Lattice constant c: theory against experiment

double perovskite Cs2AgAuCl6 (I4/mmm)
- measured: 11.01 Å (tetragonal perovskite superlattice)
- measured: 11.03 Å (K7_6)
- calculated, DFT-PBEsol: 10.99 Å
- calculated, DFT (r2SCAN): 11.18 Å
- calculated, hybrid DFT (HSE06): 11.44 Å

YGe2 (P6/mmm)
- measured: 4.139 Å (AlB2 type)
- calculated, DFT-PBEsol: 3.839 Å
- calculated, DFT (LDA): 3.808 Å
- calculated, DFT (r2SCAN): 3.913 Å

YbPt2B (P6222)
- measured: 7.874 Å (hexagonal CePt2B-type, powder X-ray diffraction)
- calculated, DFT (r2SCAN): 7.664 Å

PuOI (P4/nmm)
- measured: 9.169 Å (PbFCl type)
- measured: 9.151 Å (PbFCl type)
- calculated, rVV10: 9.158 Å
- calculated, rev-vdW-DF2: 9.091 Å

tetragonal MoSi2
- measured: 7.846 Å (C11b)
- measured: 7.861 Å (tetragonal CaC2 type)
- measured: 7.887 Å (MoSi2 type)
- measured: 7.8 Å (tetragonal)
- calculated, PBE0: 7.797 Å
- calculated, DFT (LDA): 7.777 Å
- calculated, DFT (r2SCAN): 7.819 Å
- calculated, hybrid DFT (HSE06): 7.8 Å
- calculated, DFT-PBE: 7.874 Å

CsCrI3 (P63/mmc)
- measured: 6.917 Å (α, single crystal, X-ray diffraction)
- calculated, DFT-PBEsol: 6.703 Å

BaZnCO3F2 (P63/m)
- measured: 9.854 Å (diffraction)
- calculated, hybrid DFT (HSE06): 10 Å
- calculated, DFT-PBEsol: 9.773 Å
- calculated, DFT (r2SCAN): 9.816 Å

tetragonal KMnF3 (I4/mcm)
- measured: 8.38 Å (140 K, high-resolution time-of-flight neutron powder diffraction)
- measured: 8.376 Å (tetragonal, below Tc1, 95 K)
- calculated, DFT (r2SCAN): 8.396 Å

LiPd (P-6m2)
- measured: 4.131 Å (diffraction)
- measured: 4.227 Å (diffraction)
- calculated, DFT-PBEsol: 4.15 Å
- calculated, DFT-PBE: 4.158 Å

BaGa4 (I4/mmm)
- measured: 10.778 Å (powder X-ray diffraction)
- calculated, DFT (r2SCAN): 10.7 Å
- calculated, DFT-PBEsol: 10.56 Å

TiCl2 (P-3m1)
- measured: 5.875 Å
- calculated, rVV10: 6.213 Å
- calculated, PBE+D3(BJ): 6.259 Å

NaCrTe2 (P-3m1)
- measured: 7.449 Å (powder X-ray diffraction)
- calculated, DFT-PBEsol: 7.276 Å

DyMn6Sn6 (P6/mmm)
- measured: 9.013 Å
- calculated, DFT-PBE: 8.983 Å

Eu2MgH6 (P-3m1)
- measured: 4.101 Å (joint refinement of neutron and synchrotron powder diffraction)
- calculated, DFT-PBEsol: 3.992 Å

Cr5B3 (I4/mcm)
- measured: 10.64 Å (diffraction)
- measured: 10.115 Å (tetragonal)
- measured: 10.079 Å (single crystal, 294 K, single-crystal X-ray diffraction)
- calculated, DFT-PBE: 9.947 Å
- calculated, DFT (r2SCAN): 9.862 Å
- calculated, PBE0: 10.08 Å
- calculated, DFT (LDA): 9.765 Å
- calculated, DFT-PBEsol: 9.847 Å

GdB4 (P4/mbm)
- measured: 4.038 Å (tetragonal, powder, X-ray diffraction)
- calculated, DFT-PBEsol: 4.012 Å